We ran r2SCAN on Ba6Ge5N2 (Pmmn) (remark: metallic, and in good metals electrons carry most of the heat) and found that its K/G is 1.70, its longitudinal speed of sound is 3.66 km/s, its v_t is 2.10 km/s, its average sound speed v_avg is 2.33 km/s, its Θ_D is 225 K and its κ_ph,min is 0.46 W/mK.

When Sc12CuIn3 (P4/mmm) is calculated with r2SCAN, the distance between the nearest scandium and copper atoms is 3.03 angstrom, the shortest Sc–Sc bond length is 3.03 angstrom and the distance between the nearest scandium and indium atoms is 3.19 angstrom.

We ran r²SCAN+rVV10 on CsKSiSe3 (C2/m) and found that its energy above hull (E_hull) is 1 meV per atom, its atomization energy per atom is 3.60 eV atom⁻¹ and its volumetric mass density is 3.66 g/cc.

When C14H8F16I2N2 (P-1) is calculated with r²SCAN+rVV10, the volume is 12.1 Å³ per atom. When C14H8F16I2N2 (P-1) is measured, the volume is 12.67 Å³/atom (90 K, diffraction).

When Ba3EuTa2O9 (P-3m1) is calculated with r2SCAN, the europium site moment is 6.46 μB and the tantalum site moment is 0.05 μB.

When Mn2Co (I4/mmm) is calculated with r2SCAN, the average Bader volume per Mn atom is 12.1 Å3 and the average Bader volume per Co atom is 13.4 Å3.

When KCdCoCl5 (C2/c) is calculated with r²SCAN+U+rVV10, the density of states effective mass for electrons is 5.4 m_e, the conduction-band effective DOS at room temperature is 3.1e+20 cm^-3, the energy separation to the next conduction band of the same spin is 0.00 eV, the hole effective mass m_h* is 4.1 m_e, the hole DOS mass m_dh is 3.7 m_e and the effective density of states in the valence band at room temperature is 1.8e+20 cm^-3.

We ran r²SCAN+rVV10 shifted to the HSE06 gap on RbTbSe2 (R-3m) and found that its refractive index extrapolated to infinite wavelength is 2.26, its high-frequency dielectric constant is 5.12, its real refractive index (589 nm) is 2.40, its zero-frequency electronic birefringence Δn(0) is 0.107, its birefringence value (Δn) at λ = 589 nm is 0.147 and its constringence is 11.

When Bi6SeO12 (R-3) is calculated with HSE06, the calculated minimum vertical gap between the valence and conduction bands is 3.25 eV, the calculated band gap including spin-orbit coupling is 2.87 eV and the calculated direct gap E_g,dir with spin-orbit coupling included is 3.10 eV.

When La2Ni3CuSb4 (P-4m2) is calculated with r2SCAN, the ρλ product along the least favorable axis is 35.9 ×10⁻¹⁶ Ω m².

We ran r2SCAN on Nb11Mo (Cmmm) and found that its shear modulus is 20.5 GPa, its Young's modulus is 59.2 GPa, its Poisson's ratio ν is 0.45, its volumetric mass density is 8.70 g/cc, its bulk modulus B is 181 GPa and its universal anisotropic index is 6.9.

We ran r²SCAN+rVV10 shifted to the HSE06 gap on CsCeScS5 (Cmcm) and found that its refractive index extrapolated to infinite wavelength is 2.48, its high-frequency dielectric constant is 6.14, its real refractive index (589 nm) is 2.94, its zero-frequency electronic birefringence Δn(0) is 0.147, its birefringence value (Δn) at λ = 589 nm is 0.311 and its direct absorption edge (α = 1 μm⁻¹) is 1.89 eV.

We ran r²SCAN+rVV10 shifted to the HSE06 gap on RbSrIrCl6 (P312) and found that its n_o(589 nm) is 1.75 and its index of refraction for c-polarized light (589 nm) is 1.74.

When C22H18 (P-1) is calculated with r²SCAN+rVV10, the energy above hull (E_hull) is 421 meV per atom, the atomization energy per atom is 5.02 eV atom⁻¹ and the volumetric mass density is 1.44 g/cc.

When MnHfV2O6 (P1) is calculated with r²SCAN+U, the Mn spin moment magnitude (with SOC) is 4.15 μB, the V spin moment magnitude (with SOC) is 1.51 μB and the spin contribution to the total magnetic moment with SOC is 1.00 μB per formula unit.

We ran r²SCAN+rVV10 on BaCu2GeSe4 (P3121) and found that its density of states effective mass for electrons is 0.14 m_e, its conduction-band effective DOS at room temperature is 1.3e+18 cm^-3, its energy difference between the first and second conduction bands is 0.63 eV, its hole effective mass m_h* is 0.91 m_e, its hole DOS mass m_dh is 1.2 m_e and its effective density of states in the valence band at room temperature is 3.2e+19 cm^-3.

When ScRu2B3 (Cmcm) is calculated with r2SCAN, the C44 is 153 GPa, the C55 is 173 GPa and the C66 is 158 GPa.

When TaCoPd (C2/m) is calculated with r2SCAN, the formation energy from the elements is -0.28 eV atom⁻¹.

We ran r2SCAN on CuGe2SiP4 (I-42m) and found that its reflectivity at 450 nm is 42 %, its reflectivity at 550 nm is 37 %, its reflectivity at 633 nm is 33 % and its reflectivity at 650 nm is 32 %.

We ran r2SCAN on SrLaGa4 (Immm) (remark: metallic, and in good metals electrons carry most of the heat) and found that its K/G is 1.27, its longitudinal speed of sound is 4.66 km/s, its v_t is 2.88 km/s, its average sound speed v_avg is 3.18 km/s, its Θ_D is 325 K and its κ_ph,min is 0.68 W/mK.

When Ba2ScSb2 (Ibam) is calculated with r²SCAN+rVV10, the average Bader charge of Ba is 1.26 e, the average Bader charge of Sc is 1.35 e and the average Bader charge of Sb is -1.93 e.

When Ag8Ga3 (C2/m) is calculated with r2SCAN, the formation energy from the elements is 0.02 eV atom⁻¹.

We ran r2SCAN on CaHf4Rh5 (P4/mmm) and found that its Ca 3d PDOS at E_F (states/eV/Ca atom) is 0.26, its Hf 5d PDOS at E_F (states/eV/Hf atom) is 0.62 and its Rh 4d PDOS at E_F (states/eV/Rh atom) is 0.48.

When CaPtCuAl5 (Imm2) is calculated with r2SCAN, the formation energy from the elements is -0.60 eV atom⁻¹.

We ran r2SCAN on LaScZn2 (Fm-3m) and found that its formation energy from the elements is -0.29 eV atom⁻¹.

We ran r2SCAN on NbVFe2 (P4/mmm) and found that its volume is 13.7 Å³ per atom.

When MoCr2PtN (P4/mmm) is calculated with r2SCAN, the unscreened intraband plasma energy is 4.69 eV, the minimum Drude plasma frequency over polarization directions is 4.54 eV, the lowest plasmon energy is 12.28 eV, the plasmonic FOM (−Re ε/Im ε) at 633 nm is 0.06, the solar absorptance of an opaque sample is 41 % and the daylight transmission at 10 nm thickness is 22 %.

When K4TlLa3S8 (R-3m) is calculated with r²SCAN+rVV10 shifted to the HSE06 gap, the refractive index extrapolated to infinite wavelength is 2.33, the high-frequency dielectric constant is 5.43, the real refractive index (589 nm) is 2.45, the zero-frequency electronic birefringence Δn(0) is 0.195, the birefringence value (Δn) at λ = 589 nm is 0.191 and the direct absorption edge (α = 1 μm⁻¹) is 1.33 eV.

We ran r2SCAN on Sc2Rh4InGa (P4/mmm) and found that its shear modulus is 84.8 GPa, its Young's modulus is 219 GPa, its Poisson's ratio ν is 0.29, its volumetric mass density is 9.16 g/cc, its bulk modulus B is 173 GPa and its universal anisotropic index is 0.05.

We ran r²SCAN+rVV10 on In4Bi (C2/m) and found that its shortest In–In bond length is 3.09 angstrom and its distance between the nearest indium and bismuth atoms is 3.21 angstrom.

We ran r2SCAN on Ba2CeBe2P4 (C2/m) and found that its electron effective mass along b is 4.2 m_e, its electron mass 5° off the c-axis is 21 m_e and its effective electron mass at 5° to the a* axis is 36 m_e.

We ran r²SCAN+rVV10 on C15H18N2O5 (P-1) and found that its N 2p electron count per atom (filled states) is 3.7 and its band center ε_2p − E_VBM of occupied N states is -4.94 eV.